First-principles data

## BaPt (space group P63/mmc)
PBE results
V/N: 31.0 Å3/atom
expt.: volume = 30.01 Å³/atom (293 K, diffraction)

## Li2Fe3RuO8 (space group P4332)
r2SCAN+U results
mass per unit volume: 4.55 g/cm^3
formation energy with respect to competing phases: 33 meV per atom

## Re2Sc5O12 (space group #12)
PBE results
E_form: -2.81 eV per atom

## Pd3Li (space group #221)
PBE results
E_form: -0.27 eV per atom